DFT results

| compound | symmetry | case | experimental value | method | remark | result |
|---|---|---|---|---|---|---|
| K₂Sr₂Ge₂O₇ | P-3 | - | - | DFT-HSE06 | - | atomic volume 18.7 Å3/atom |
| SnSbAs₂ | R3m | substitutional bismuth on the tin site (BiSn), 1 in 7 | - | rVV10 | - | electronic DOS in a window of about ±0.4 eV centered on the Fermi energy 0.447 states/eV per atom |
| Ge3SnPb4 | Cm | - | - | DFT-r2SCAN | doubtful: the cell and its end members may not have kept one structure | mixing enthalpy with respect to Fmm2 Ge₃Sn₅ and Fmm2 Ge₃Pb₅ 10.77 meV/atom |
| Ga₆Te₃Se₂S | Cm | neutral sulfur-on-selenium antisite (SSe) (site 1 of 2), 36-atom cell, from the pure elements | - | HSE06+D3(BJ) | doubtful: it includes the strain energy of another functional's geometry | E_f -0.26 eV |
| Ba-Ag-In compound BaAg₃In | I4mm | (100) facet, 10.0 Å film | - | DFT-PBEsol | - | work function Φ 3.44 eV |
| BaInP | P4/nmm | (110) surface, 9.6 Å film | - | DFT-HSE06 | doubtful: it includes the strain energy of another functional's geometry | surface energy 0.28 J/m^2 |
| Al₂SiS | I-42d | - | - | DFT (LDA) | - | atomic volume 21.1 Å3/atom |
| vanadium arsenide (V₃As₂) | P4/m | substitutional gallium on the arsenic site (Ga_As) (8-fold site), 1 in 16 | - | DFT-PBEsol | - | substitution energy E_sub 0.97 eV |
| Rh5Sn | Cmmm | (010) surface, 5.8 Å film | - | DFT (LDA) | - | work function Φ 5.08 eV |
| calcium lanthanum indium oxide (CaLa₂InO) | P2/m | substitutional iron on the indium site (FeIn), 1 in 6 | - | DFT-r2SCAN | - | electronic DOS in a window of about ±0.4 eV centered on the Fermi energy 0.547 states/eV per atom; spin polarization near EF -2.43 %; cell spin magnetic moment 1.73 μB; maximum site-projected spin moment 3.267 μB |
| Ti₃SiC | - | (001)-cut slab, about 12 Å thick (on the ordered crystal's own axes) | - | BEEF-vdW | - | work function Φ 4.18 eV |
| cubic cesium cadmium trichloride | Pm-3m | substitutional lead on the cadmium site (PbCd), 1 in 8 | undoped CsCdCl3 (P63/mmc): optical gap 4.75 eV (optical absorption) | DD-RSH-CAM | - | calculated widest DOS gap near the Fermi level EF 5.133 eV; calculated HOMO-LUMO gap 5.133 eV |